First-principles data

## Sr-Mg-In compound Sr$_4$MgIn$_3$ (R$\bar{3}$m)
PET-OMat-S (machine-learned potential) results
second-order elastic constant C$_{44}$: 11.05 GPa
Voigt-Reuss-Hill Poisson ratio ν$_{VRH}$: 0.286
v$_L$ (polycrystal): 3.121 km s⁻¹
speed of sound (shear waves, polycrystal): 1.708 km s⁻¹
θ$_D$ from the mean sound velocity: 174.4 K

## Ta-Mo compound Ta$_3$Mo, film, in (001) orientation,, approximately 11 Å thick, {332} in cubic notation, with niobium replacing the outermost tantalum
HISS results
theoretical bandgap: 0.00 eV

## NaCl-type potassium bromide, neutral interstitial Xe ($\mathrm{Xe_{i}}$), 54-atom supercell
r²SCAN results
largest displacement of a host atom: 2.208 Å

## PtSiSb (Pbca), neutral Sb-on-Pt antisite, 24-atom cell, from the pure elements
PET-MAD-S 1.6 (machine-learned potential) results
formation energy E$_f$: 3.82 eV

## Sr-Cu-Al compound SrCuAl$_2$ (R$\bar{3}$m), Zr-for-Sr substitution ($\mathrm{Zr_{Sr}}$), substitution level 1/8
HSE results
substitution energy: 0.63 eV

## Sc-Cu-Ga-Al compound Sc$_4$Cu$_2$GaAl (R$\bar{3}$m), Pb-for-Al substitution ($\mathrm{Pb_{Al}}$), substitution level 1/4
GGA-PBEsol results
substitution energy: 0.03 eV

## CdHg4ZnS6 (Cm)
PET-OMat-S (machine-learned potential) results
bulk modulus: 52 GPa

## GaAlO2 (R-3m), N substituting for O, 1 in 14
r²SCAN results
substitution energy: 4.71 eV

## Cs$_4$HBr$_3$ (Cmmm), Te-for-Br substitution ($\mathrm{Te_{Br}}$) (site 1 of 2), x_Te = 8.33%
r²SCAN results
theoretical largest spacing between adjacent energy levels near the Fermi level: 3.130 eV
theoretical energy gap between occupied and unoccupied states: 0.345 eV

## Hf$_2$N$_2$Se (P6$_3$/mmc), Ge-for-N substitution ($\mathrm{Ge_{N}}$), substitution level 1/16
GGA-PBEsol results
remark: doubtful
total magnetization of the cell: 0.220 μ_B
highest spin moment of any atom: 0.040 μ_B

## CdZn$_2$SSe$_2$ (I$\bar{4}$m2)
PET-MAD-S 1.6+D3(BJ) (machine-learned potential) results
remark: without LO-TO splitting
highest Γ-point phonon frequency: 291 cm^-1

## ordered Sn$_{0.25}$Ge$_{0.75}$ (C2/m), neutral Sn-site vacancy ($\mathrm{V_{Sn}}$) (next to 4 Ge), 32-atom supercell
GGA-PBEsol results
remark: doubtful: it relaxed to a cell whose proportions differ from the given one's by over 8%
electronic density of states near the Fermi level (within about 0.4 eV): 0.249 states/eV per atom

## Ba-Pt-Ga compound Ba$_3$Pt$_3$Ga (P$\bar{1}$), La-for-Ba substitution ($\mathrm{La_{Ba}}$) (next to 2 Ga and 6 Pt), substitution level 1/12
PET-MAD-S 1.6 (machine-learned potential) results
substitution energy: -0.52 eV

## Pt-Li-Cu compound Pt$_8$LiCu$_{23}$ (P4/mmm)
HSE results
electronic density of states near the Fermi level (within about 0.4 eV): 0.264 states/eV per atom

## CaYPd6 (P-6m2), neutral Ca-on-Y antisite, 48-atom cell
r²SCAN results
average outward movement of the atoms coordinating the defect site: 0.015 Å
largest displacement of a host atom: 0.018 Å

## Mg3Ga13 (Amm2), Zn substituting for Ga (site 3 of 7), 1 in 26
WC results
remark: doubtful: it includes the strain energy of another functional's geometry
substitution energy: 0.14 eV

## neptunyl difluoride (R$\bar{3}$m), nanosheet, 2L
rVV10 results
net magnetization: 0.20 Bohr magnetons per atom

## Ta-Rh-Pt compound Ta$_5$Rh$_4$Pt (P4/mmm)
GGA-PBEsol results
lowest Γ-point phonon frequency excluding acoustic modes (imaginary reported as negative): 46.44 cm^-1

## Zr$_2$TiGeO$_8$ (C222), vanadium-for-Ti substitution, substitution level 1/4
r²SCAN results
substitution energy: 2.42 eV

## calcium cadmium iodide CaCdI$_4$ (C2/m)
HSE06+D3 results
theoretical lowest direct band-gap energy E$_{dir}$: 3.376 eV

## FePSe (P2$_1$/c), (0 0 1) surface, d$_{slab}$ = 10.6 Å
r²SCAN results
electron affinity χ: 5.06 eV

## ordered AuBr$_{0.5}$I$_{0.5}$ (P4$_2$cm)
optB88-vdW results
formation energy per atom: -0.21 eV per atom

## HfTiAl4 (F-43m), Ga substituting for Al, 1 in 32
r²SCAN results
length of lattice vector a: 7.338 Å
mean distance between the dopant and its 6 nearest neighbours: 2.590 Å
relative change in volume per atom: -0.168 %

## Ca-Au-Zn compound CaAu$_6$Zn$_6$ (P6/mmm), neutral antisite Zn on the Au sublattice ($\mathrm{Zn_{Au}}$) (14-fold site), 39-atom supercell
r²SCAN results
electronic density of states near the Fermi level (within about 0.4 eV): 0.312 states/eV per atom

## Si$_4$C$_3$Ge (Pm), neutral antisite Si on the Ge sublattice ($\mathrm{Si_{Ge}}$), relative to the pure elements, supercell of 32 atoms
PET-MAD-S 1.6 (machine-learned potential) results
formation energy E$_f$: -0.34 eV

## MgTi3O6 (R-3)
GGA-PBEsol results
G$_H$: 83.00 GPa
E$_{Hill}$: 211.2 GPa
second-order elastic constant C$_{11}$: 308.6 GPa
second-order elastic constant C$_{12}$: 101.8 GPa
second-order elastic constant C$_{13}$: 87.47 GPa
second-order elastic constant C$_{33}$: 236.0 GPa

## MnFe2Pt (I4/mmm)
GGA-PBEsol results
remark: not the ground state
lowest Γ-point phonon frequency excluding acoustic modes (imaginary reported as negative): 145.3 cm^-1

## aluminium diboride (P6/mmm)
r2SCAN+rVV10 results
electronic density of states near the Fermi level (within about 0.4 eV): 0.117 states/eV per atom

## Lu$_4$SiCCl$_4$ (P2/m)
PBEsol+D3 results
cell volume per atom: 20.8 Å3/atom

## ordered Ta$_{0.5}$Nb$_{1.5}$C (Pmn2$_1$), neutral Nb-site vacancy ($\mathrm{V_{Nb}}$) (site 1 of 3), 24-atom supercell
r²SCAN results
average outward movement of the atoms coordinating the defect site: 0.021 Å
largest displacement of a host atom: 0.092 Å

## kesterite CZGeS (I$\bar{4}$), In-for-Cu substitution ($\mathrm{In_{Cu}}$) (site 1 of 2), substitution level 1/8
HSE results
theoretical largest spacing between adjacent energy levels near the Fermi level: 1.109 eV
theoretical energy gap between occupied and unoccupied states: 0.000 eV
experiment: undoped Cu2ZnGeS4 (I-4): band gap 2.25 eV (single crystal, spectroscopic ellipsometry at room temperature)

## Co-Ni-Cu compound CoNi$_3$Cu$_4$ (P$\bar{4}$m2), Mn-for-Co substitution ($\mathrm{Mn_{Co}}$), substitution level 1/4
PET-OMat-S (machine-learned potential) results
substitution energy: -0.60 eV